First-principles data

Calculations on CdCr2Se4 spinel with AM05 yield a bulk modulus of 72 GPa. Measurements on it find a bulk modulus of 81 GPa (powder, 300 K, synchrotron XRD in helium).

Calculations on cubic BaTiO3 with LAK yield a calculated band gap of 2.22 eV. As measured, it has a band gap of 3.41 eV (thermal gap from high-temperature equilibrium conductivity (above 600 C), conductivity minimum vs PO2).

With r2SCAN0, we obtain for RbBO2 in R-3c a calculated least direct gap of 6.73 eV.

With HSE06+D3, we obtain for CsCl-type ErAu a lattice constant a of 3.488 Å. As measured, it has a = 3.527 Å (diffraction).

With vdW-DF3-opt2, Reuss's bound, as under hydrostatic pressure, we obtain for YAB (YAl3(BO3)4) in R32 a bulk modulus of 186 GPa.

Calculations on hexagonal CdSe with r2SCAN+D3 (remark: the highest of several in any direction) yield a LO phonon at Γ of 207 cm⁻¹. In the lab, it shows a zone-centre LO phonon of 217 cm⁻¹ (wurtzite).

With RPBE, we obtain for C15b ZrNi5 a formation energy of -0.32 eV/atom. Experimentally, it has a formation enthalpy of -209.9 kJ/mol (powder, calorimetry).

With r2SCAN0, we obtain for Co1 P2 in P21/c, No. 14 a lattice constant a of 5.492 Å, a lattice constant b of 5.505 Å, a lattice constant c of 5.546 Å and a cell angle β of 115.69 degrees. As measured, Co1 P2 (P21/c) has a = 5.55, b = 5.54, c = 5.61 Å (powder, on the paper's own axes).

With PBE0, we obtain for Ca1 F2 in Fm-3m, No. 225 a calculated band gap of 10.13 eV. In experiments on it, the band gap is 11.6 eV (band edge from absorption shoulder above the 11.2 eV exciton peak, VUV optical spectroscopy).

With revTPSS, we obtain for cyanospinel K2Zn(CN)4 an elastic constant C33 of 23.1 GPa, an elastic constant C44 of 4.0 GPa and an elastic constant C66 of 4.0 GPa.

Calculations on Eu1 Ge1 Li2 S4 in I-42m, No. 121 with LDA yield a volume of 18.9 Å³/atom.

With LAK, we obtain for demicheleite-(I) (BiSI) in Pnma a volume of 34.7 Å³/atom. Measurements on it find a volume of 29.62 Å³/atom (diffraction).

Calculations on wurtzite BeO in P63mc with r²SCAN yield a longitudinal speed of sound of 12.1 km/s, a transverse speed of sound of 7.39 km/s and a Debye temperature of 1276 K. Experimentally, it has a longitudinal speed of sound of 12.391 km/s (wurtzite, 298 K, Hill average of single-crystal elastic constants, ultrasonic pulse), a transverse speed of sound of 7.03 km/s (ceramic, sample density 2.84 g/cm3, not fully dense) and a Debye temperature of 1200 K (approximate).

Calculations on spinel ZnCr2S4 in Fd-3m with GGA-PBEsol yield a lattice constant a of 9.849 Å. Experimentally, it has a = 9.94 Å (H1_1 (spinel type), diffraction).

Calculations on Ba1 S5 Sn2 in Pccn, No. 56 with r²SCAN yield a formation energy of -1.02 eV/atom.

Calculations on chalcopyrite ZnSnP2 in I-42d, No. 122 with RPBE yield a calculated least direct gap of 0.65 eV. As measured, it has a band gap of 1.45 eV (chalcopyrite).

With GGA-PBE, we obtain for aragonite-type SrCO3 a calculated band gap of 4.50 eV.

Calculations on GGG (Gd3Ga5O12) with GGA-PBE yield a formation energy of -2.49 eV/atom.

With r²SCAN, we obtain for BiTeI in P3m1 a cohesive energy of 2.36 eV per atom.

With AM05, we obtain for PrLuSe3 in Cmcm a volume of 25.6 Å³/atom. Measurements on PrLuSe3 (Cmcm) find a volume of 25.67 Å³/atom (193 K, diffraction).

Calculations on rock-salt CaTe in Fm-3m with HSE06+D3 yield a formation energy of -1.92 eV/atom. As measured, CaTe (Fm-3m) has a formation enthalpy of -63 kcal/mol.

With RPBE, we obtain for TiBr2 in P-3m1 (remark: it relaxed far from the starting structure; in its own antiferromagnetic order) a net magnetic moment of 0.00 μB/atom.

With vdW-DF2, we obtain for C-type Y2O3 a volume of 15.8 Å³/atom. When it is measured, the volume is 14.81 Å³/atom (diffraction).

Calculations on columbite-type CaNb2O6 (geometry optimized with r2SCAN) with CAM-B3LYP yield a calculated least direct gap of 8.63 eV.